First-principles data

Formula & Symmetry & Case & Theory & Remark & Result & experiment \\
\hline
cubic perovskite CsCdCl$_3$ & - & - & r2SCAN meta-GGA & - & cell parameter a 5.260 Å; density ρ 4.014 g/cm^3; mean nearest-neighbour (NN) spacing 2.848 Å; average distance from Cl to its 2 nearest neighbors 2.630 Å & a = 5.2 Å (diffraction); CsCdCl3 (P63/mmc): density 3.96 g/cm³ (single crystal, measured density) \\
CoBr$_2$ & - & two-dimensional crystal, parallel bilayer, Br-on-Co stacking & vdW-DF2 & - & maximum site-projected spin moment 2.504 μ_B; interlayer binding energy E$_b$ of the two sheets 0.272 J m-2 & - \\
HfTiPd2Cd2Zn2 & Pmm2 & 1 + 1 superlattice & DFT (PBEsol) & - & V/N 17 A^3/atom & - \\
cubic TiPtSi & No. 216 & - & DFT (PBE) & - & hole conductivity effective mass (directional harmonic mean) 0.754 m_e & - \\
Y3Si2F & P-4m2 & - & SCAN & - & mean density of states in a window of roughly ±0.4 eV centred on E$_F$ 0.592 states/eV per atom & - \\
tetragonal Li$_4$Ag$_2$BiSb & No. 115 & (2+2) SL & r2SCAN meta-GGA & - & calculated E$_{gap}$ 0.0 eV & - \\
hexagonal PbSiC$_2$ & No. 186 & - & r2SCAN meta-GGA & doubtful: it includes the strain energy of another functional's geometry & formation energy per atom 0.8 eV/atom & - \\
BiSbSTe2 & - & sheet, two layers, parallel, Te over S & DFT-LDA & doubtful & calculated lowest direct bandgap 0.404 eV & - \\
monoclinic MgCdSeS & No. 7 & (2+2) SL & PET-OMAD-S (machine-learned potential) & - & V/N 25 A^3/atom & - \\
zinc-blende SiGe & F-43m & 1 + 1 superlattice & DFT-LDA & - & V/N 21 A^3/atom & - \\
PdBr2 & C2/c & - & GLLB-SC & - & calculated E$_{gap}$ 1.3 eV & - \\
monoclinic CdMg$_3$Se$_2$S$_2$ & No. 6 & (2+2) SL & WC & - & hole conductivity effective mass (directional harmonic mean) 0.639 m_e & - \\
GdScO3 & P3m1 & 1 + 1 superlattice & B3LYP+D3(BJ)-ATM & - & maximum site-projected spin moment 6.834 μ_B & - \\
trigonal Ti$_2$NbVCr$_2$N$_6$ & No. 164 & (2+2) SL & DFT-LDA & - & magnetic moment per atom 0.3 Bohr magnetons per atom & - \\
hexagonal NbMoSe$_2$S$_2$ & No. 187 & (2+2) SL & WC & doubtful & mean density of states in a window of roughly ±0.4 eV centred on E$_F$ 0.425 states/eV per atom & - \\
Sc4AlInN6 & Pmmn & 2 + 2 superlattice & PET-OMAD-S (machine-learned potential) & - & formation energy per atom -1.5 eV/atom & - \\
ScBiSe$_2$Te & - & two-dimensional crystal, 180°-twisted bilayer with Te directly above non-interfacial Se & HSE06 hybrid DFT & - & calculated lowest direct bandgap 0.256 eV & - \\
monoclinic SnGe$_3$Te$_2$Se$_2$ & No. 8 & (4+4) SL & PET-OMat-S (machine-learned potential) & - & V/N 27 A^3/atom & - \\
PbCl$_2$ & - & two-dimensional crystal, bilayer, 0° twist, Cl over deeper-lying Cl & r2SCAN meta-GGA & - & calculated lowest direct bandgap 3.705 eV & - \\
orthorhombic La$_2$Y$_2$SbBi$_3$ & No. 25 & (2+2) SL & rVV10 & doubtful: it includes the strain energy of another functional's geometry & formation energy per atom -1.0 eV/atom & - \\
WSTe & - & two-dimensional crystal, parallel bilayer, S-on-Te stacking & r2SCAN meta-GGA & doubtful & ionization potential 3.1 eV & - \\
WS$_2$ & - & two-dimensional crystal, two monolayers in the same orientation, sulfur above sulfur & HSE06 hybrid DFT & - & calculated E$_{gap}$ 2.1 eV & - \\
Hf2Mo2CN3 & P3m1 & - & MACE-MPA-0 (machine-learned potential) & - & V/N 11 A^3/atom & - \\
rhombohedral PdBrCl & No. 166 & (4+4) SL & vdW-DF-cx & doubtful & mean density of states in a window of roughly ±0.4 eV centred on E$_F$ 1.380 states/eV per atom & - \\
monoclinic Pt$_2$NiPdGe$_2$Si$_2$ & No. 6 & (1+1) SL & WC & - & mean density of states in a window of roughly ±0.4 eV centred on E$_F$ 0.294 states/eV per atom & - \\
InGaS$_2$ & - & two-dimensional crystal, two monolayers in the same orientation, sulfur above sulfur & r2SCAN meta-GGA & - & calculated lowest direct bandgap 2.065 eV & - \\
InGaAl2P4 & R3m & 1 + 1 superlattice & DFT (PBEsol) & - & V/N 22 A^3/atom & - \\
trigonal PdNiSeTe & No. 156 & - & DFT (PBE) & - & V/N 19 A^3/atom & - \\
InGaSe$_2$ & - & two-dimensional crystal & r2SCAN+D3(BJ) & doubtful & electron affinity 4.1 eV & - \\
hexagonal Nb$_4$AlGaC$_2$ & No. 187 & (1+1) SL & AM05 & - & mean density of states in a window of roughly ±0.4 eV centred on E$_F$ 0.398 states/eV per atom & - \\
GeBi$_2$Te$_4$ & - & two-dimensional crystal, 2L, θ = 180°, Te atop Te & DFT-LDA & doubtful: the smearing may have much effect on the result & ionization potential 4.4 eV & - \\
HfSnS2Se2 & P3m1 & - & rev-vdW-DF2 & - & V/N 24 A^3/atom & - \\